Simulation summary

LiF (lithium fluoride), +0.8% biaxial strain parallel to (110) | LDA | calculated minimum direct energy gap: 9.148 eV [lab value: unstrained LiF (Fm-3m): band gap 14.0 eV]
Hf1 Pt2 S3 Se3 (space group P3m1, No. 156) | HSE06+D3(BJ) | calculated minimum direct energy gap: 1.411 eV | harmonic mean of the directional hole effective masses: 0.443 m_0
Al2 Ba1 Se6 Si1 (space group P1, No. 1), (010) in-plane biaxial strain of +2.4%, no out-of-plane cell relaxation | r²SCAN | calculated minimum direct energy gap: 3.121 eV
SeOF2 (space group P1), at 2 GPa | HSE06+D3(BJ) | calculated minimum direct energy gap: 6.108 eV
Al1 Ga1 Li2 S2 Se2 (space group C2, No. 5), lattice fixed to that of Li$_2$InAlSe$_2$S$_2$ | r²SCAN | calculated minimum direct energy gap: 2.322 eV
LiAlSe2 (space group I4/mcm) | GW (G₀W₀@HSE06) | calculated minimum direct energy gap: 4.184 eV [lab value: LiAlSe2 (Pna21): band gap 3.6 eV (powder, optical band gap)]
magnesium niobium oxide (Mg$_3$Nb$_2$O$_8$) (space group R$\bar{3}$m, No. 166), lattice fixed to that of Mg$_3$V$_2$O$_8$ | HSE06 | calculated minimum direct energy gap: 5.983 eV
Cs2AgBiBr6 (space group Fm-3m), at 4 GPa | TASK | calculated minimum direct energy gap: 3.214 eV [lab value: Cs2AgBiBr6 (Fm-3m): smallest direct gap 2.5 eV (film, optical absorption)]
Sr2TaNO3 (space group Cmcm) | DD-r2SCANH | calculated minimum direct energy gap: 2.630 eV
Ca2P2O7 (space group C2/m) | PBEsol+SOC | calculated minimum direct energy gap: 5.508 eV
In4GaN5 (space group R3m) | HISS | calculated minimum direct energy gap: 1.404 eV [lab value: Ga0.2In0.8N (alloy, P63mc): band gap 0.98 eV (film, 10 K, photoluminescence)]
magnesium mercury sulfide (MgHgS$_2$) (space group R$\bar{3}$m, No. 166), (0001) in-plane biaxial strain of +1%, no out-of-plane cell relaxation | LDA | calculated minimum direct energy gap: 2.020 eV
Cs4Ca2Te3S (space group Cm), +3% shear strain between [001] and [010] | HSE06 | calculated minimum direct energy gap: 3.252 eV
Mg2SiO4 (space group P-3m1), +1% biaxial strain in the (0001) plane | DSH | calculated minimum direct energy gap: 8.709 eV [lab value: unstrained Mg2SiO4 (forsterite, Pnma): band gap 8.8 eV]
CaHg2Zn2Se5 (space group I-4m2) | HSE03 | calculated minimum direct energy gap: 1.252 eV
Au1 C2 N3 (space group Cmcm, No. 63), -1.2% biaxial strain parallel to (001) | rVV10 | calculated minimum direct energy gap: 2.059 eV